Computed values

Ge2NiPd (010) surface (P21/m), 7.0-Å-thick slab
functional: PET-OMat-S (machine-learned potential)
surface energy: 1.12 J/m2

Li2Mg (I4/mmm)
functional: PET-OMAD-S (machine-learned potential)
remark: doubtful: the cell and its end members may not have kept one structure
energy of mixing from Mg and Li in the P63/mmc structure: -35.80 meV/atom

Bi2GeTe4 (R3m), two-dimensional (2D) nanosheet, 1L
functional: LDA
remark: doubtful
electron affinity: 4.42 eV

ordered InP0.5As0.25Sb0.25 (Pm), neutral Sb-on-As antisite defect, 32-atom supercell
functional: GGA-PBEsol
mean outward shift of the defect site's first shell of neighbours: 0.127 Å
largest shift of a host atom: 0.143 Å

Cl2I2MnPb (P2/m)
functional: LDA (VWN)+U
largest spin moment on one atom: 4.606 μB

ordered WGe0.25Si1.75 (Amm2), In incorporated on the Si sublattice (site 1 of 5), sublattice concentration 1/21
functional: GGA-PBEsol
substitution energy: 2.31 eV

PbGe2 (P-6m2)
functional: rSCAN
remark: doubtful: it includes the strain energy of another functional's geometry
formation energy: 0.23 eV/atom

ordered Hf6AsS9.5Se1.5 (R3), intermediate pair configuration
functional: MACE-MPA-0+D3(BJ) (machine-learned potential)
interaction energy of the pair (negative for attraction): -0.033 eV

MgTe4Y2 (P-6m2), neutral Y-site vacancy, 28-atom simulation cell, with respect to the elemental phases
functional: GGA-PBE
formation energy: 4.60 eV

Bi2FeLaO6 (R3)
functional: r²SCAN+rVV10
largest spin moment on one atom: 4.080 μB

NSeTa (010) surface (P21/c), 11.5-Å-thick slab
functional: PET-OMat-S (machine-learned potential)
surface energy: 0.50 J/m2

Li2H2SeO5 (P21)
functional: GGA-PBEsol
lattice constant a: 5.624 Å
lattice constant b: 4.941 Å
lattice constant c: 8.448 Å
β of the conventional cell: 106.9 °
lab value: a = 5.58, b = 5.028, c = 8.452 Å (diffraction, on the paper's own axes)

ordered Ge0.5Sn0.5O2 (Pmn21), neutral O-site vacancy (next to 3 Ge), 24-atom simulation cell, with respect to the elemental phases
functional: MACE-MPA-0+D3(BJ) (machine-learned potential)
formation energy: 4.56 eV

Br3Cl3CrV, two-dimensional (2D) nanosheet
functional: GGA-PBEsol
remark: doubtful
electron affinity: 5.55 eV

Hf4Zr3IrSi8 (Pm)
functional: GGA-PBEsol
density of states within about 0.4 eV of the Fermi level: 0.403 states/eV per atom

TaW (100) surface (C2/m), 16.0-Å-thick slab
functional: GGA-PBEsol
work function: 4.14 eV